C10H10CoI (Cmcm): theory against experiment

Volume
- calculated, r²SCAN+rVV10: 10.73 Å³/atom
- measured: 11.25 Å³/atom (150 K, diffraction)